Simulation summary

Be2Sn2P3Sb (#5) by DFT (PBEsol) => lowest ω_opt(Γ) (< 0 if imaginary) 80.92 cm-1
Mo3Ru2Ni (#187) by vdW-DF-cx => electronic density of states near the Fermi level (within about 0.2 eV) 0.884 states/eV per atom
SrCa4Ag5 (#123), -1% equibiaxial strain in (001) by DFT (PBEsol) => volume 25 Å3/atom
Pb2Zn2SeTe3 (#115) by DFT (PBEsol) (remark: doubtful: the gap is so narrow that the bands may be crossed or inverted) => theoretical smallest direct gap 0.911 eV
Ba4Mo2SO7 (#12) by mBEEF (remark: doubtful: it includes the strain energy of another functional's geometry) => ΔH_f -2.4 eV per atom
BaAlTe2F (#123), in the unit cell of BaScTe2F by HSE06 hybrid DFT => theoretical VBM–CBM gap 0.0 eV
MoRu6 (#12) by DFT-LDA => electronic density of states near the Fermi level (within about 0.2 eV) 1.089 states/eV per atom
Ca3YNP2 (#71) by r2SCAN meta-GGA => theoretical smallest direct gap 1.186 eV
Rh2CuAl4 (#139) by DFT (PBEsol) => volume 14 Å3/atom
half-Heusler TiPtSn (F-43m) by DFT (PBEsol) => density 10.30 g/cm³, average nearest-neighbor distance 2.666 Å, lattice parameter a 6.156 Å, avg. NN distance at the Ti site (4 neighbors) 2.666 Å [experiment: a = 6.16 Å (diffraction)]
Sn3SiO8 (#21) by HSE06 hybrid DFT => theoretical VBM–CBM gap 3.6 eV
Sr3Ca3HfO8 (#12), +1% [001] uniaxial strain by HSE06 hybrid DFT => theoretical VBM–CBM gap 5.4 eV
FrKMnF5 (#47), [001], [100] shear strain component = +3.6% by r2SCAN meta-GGA (remark: doubtful) => directionally averaged hole effective mass (harmonic mean) 2.646 m₀
strontium metaplumbate (SrPbO3) (#167), in the unit cell of SrTiO3 by AM05 => theoretical VBM–CBM gap 1.4 eV [experiment: unstrained SrPbO3 (Pnma): band gap 1.76 eV (optical)]
Pt5Cu (#65) by WC => ΔH_f -0.1 eV per atom
V7Ge (#139) by PET-OMat-S (machine-learned potential) => elastic tensor component C44 30.47 GPa, polycrystalline Poisson's ratio ν (Hill average) 0.398, speed of sound (longitudinal, polycrystalline) 5.810 km/s, transverse wave speed c_T in a polycrystalline solid 2.388 km/s, Θ_D (elastic) 337.4 K